DFT results

DFT-HSE06 gives SnZrTi2O8 [P422] (remark: doubtful: it includes the strain energy of another functional's geometry) an E_form of -2.84 eV/atom. DFT-PBEsol predicts that CaB₆ [Pm3̄m, #221] has an E_form of -0.39 eV/atom. Measurements on CaB6 (Pm-3m) find a formation enthalpy of -28.6 kcal/mol (298 K). DFT-r2SCAN gives BaVO₃ [Cmmm, #65] an E_form of -2.94 eV/atom. DFT (LDA) gives Li₂MgBr₄ [Cmmm, #65] an E_form of -1.89 eV/atom. TM predicts that HfPd3 [Pm-3m] has an E_form of -0.85 eV/atom. In experiments on HfPd3 (P63/mmc), the formation enthalpy is -354 kJ/mol. DFT-r2SCAN predicts that Cu3NbSe3Te [R3m] has an E_form of -0.55 eV/atom. vdW-DF-C09 predicts that Mg₃SiO [Pm3̄m, #221] has an E_form of -1.13 eV/atom. PET-MAD-S 1.6 (machine-learned potential) predicts that CuZr [Cmcm, #63] has an E_form of -0.14 eV/atom.